DFT results

When a (11-20)-oriented surface of rhombohedral Au1 Ba2 Br1 O2 (R-3m) (8.6-Å-thick slab) is calculated with HSE06, the surface energy is 0.44 J/m2. We ran SevenNet-l3i5 (machine-learned potential) on a substitutional S impurity at the Cl site in tetragonal Cl2 I2 K2 Mg1 (I4/mmm) (1 out of 10) and found that its substitution energy is 1.93 eV. When a substitutional Ru impurity at the Nb site (5-fold site) in tetragonal Ba2 Nb5 O9 (P4/mmm) (1 out of 10) is calculated with r2SCAN, the density of states within about 0.4 eV of the Fermi level is 0.201 states/eV per atom. When a substitutional Al impurity at the Ge site (site 2 of 2) in rhombohedral Bi2 Ge2 Te5 (R3m) (1 out of 8) is calculated with r2SCAN (remark: doubtful: it includes the strain energy of another functional's geometry), the substitution energy is -0.21 eV. When a (100)-oriented surface of monoclinic Si (C2/m) (H-terminated 12.0 Å slab) is calculated with rVV10 (remark: doubtful: it includes the strain energy of another functional's geometry), the surface energy relative to the bulk and H2 molecules is 0.151 J/m². We ran BEEF-vdW on tetragonal V1 W8 (I4/mmm) and found that its density of states within about 0.2 eV of the Fermi level is 0.420 states/eV per atom. We ran r2SCAN on the (001) surface of In2VO5 (Cmcm) (10.3 Å film) and found that its surface energy is 0.65 J/m2. We ran OFR2 on a substitutional Au impurity at the Ir site in monoclinic Ir2 Mg2 Si1 (C2/m) (1 out of 12) and found that its substitution energy is 1.24 eV. We ran r²SCAN+rVV10 on a substitutional Cu impurity at the Pd site in monoclinic O5 Pd1 Se2 (C2/c) (1 out of 4) and found that its net spin moment of the cell is 1 μB and its largest spin moment on one atom is 0.665 μB. When a neutral P vacancy (7-fold site) in Ca3Mg2Cu2P4 (P-3m1) (33-atom cell) is calculated with r2SCAN, the net spin moment of the cell is 0.973 μB and the largest spin moment on one atom is 0.031 μB. We ran LDA on a sheet of alpha-ZrI2 (P21/m) (2 layers) and found that its mean electron effective mass is 0.59 m_e. We ran HLE17 on triclinic Mn1 Ni1 Rh4 Se12 (P-1) (remark: doubtful) and found that its density of states within about 0.4 eV of the Fermi level is 0.416 states/eV per atom, its spin polarisation near the Fermi level is -10.69 % and its largest spin moment on one atom is 3.323 μB. When a substitutional Si impurity at the Al site (site 3 of 3) in monoclinic Al5 In1 Sc6 (C2/m) (1 out of 10) is calculated with r2SCAN, the density of states within about 0.4 eV of the Fermi level is 0.593 states/eV per atom. We ran optB88-vdW on a (110)-oriented surface of tetragonal Al2 Ir2 Ni1 Ru3 (P4/mmm) (3.9-Å-thick slab) (remark: doubtful: it includes the strain energy of another functional's geometry) and found that its surface energy is 2.76 J/m2. We ran LDA on a substitutional Fe impurity at the Zn site (site 1 of 3) in orthorhombic Cd1 Se6 Zn5 (C222) (1 out of 10) and found that its calculated gap between filled and empty levels is 0.000 eV. We ran HSE06 on monoclinic Cu1 Hf1 In1 S2 Se1 (P2_1/m) (remark: doubtful: it includes the strain energy of another functional's geometry) and found that its energy of mixing from InCuHfSe3 and InCuHfS3 in the P21/m structure is 12.73 meV/atom. When hexagonal Mg1 Se2 Zr1 (P6_3/mmc) is calculated with SevenNet-l3i5+D3(BJ) (machine-learned potential), the elastic constant C44 is 45.54 GPa, the Poisson's ratio (Hill average) is 0.296, the longitudinal speed of sound in a polycrystal is 5.134 km/s, the transverse speed of sound in a polycrystal is 2.765 km/s and the elastic Debye temperature is 337.9 K. We ran r2SCAN on monoclinic Ga1 Hf2 Si1 Ta2 (C2) and found that its transverse speed of sound in a polycrystal is 3.035 km/s and its elastic Debye temperature is 384.9 K. When tetragonal Au1 V8 (I4/mmm) is calculated with HISS, the density of states within about 0.2 eV of the Fermi level is 0.662 states/eV per atom. When tetragonal YC2 is calculated with HSE06, the calculated band gap is 0.00 eV. Experiment gives YC2 (I4/mmm) a band gap of 0 eV (a metal, no gap). When a (11-20)-oriented surface of rhombohedral Cd1 O3 Sn1 (R3c) (5.5-Å-thick slab) is calculated with HSE06, the electron affinity is 4.65 eV. We ran vdW-DF-C09 on a sheet of rhombohedral As1 Bi1 Se3 (R3m) (2 monolayers) and found that its electron affinity is 5.00 eV. We ran GAM on the (10-10) surface of Sc4PdCu2Ga (R-3m) (6.6 Å film) (remark: doubtful: it includes the strain energy of another functional's geometry) and found that its surface energy is 1.66 J/m2. When a neutral Y-site vacancy in tetragonal Ga9 Sc1 Y2 (P4/mmm) (calculated in a cell of 48 atoms) is calculated with HISS, the density of states within about 0.4 eV of the Fermi level is 0.319 states/eV per atom.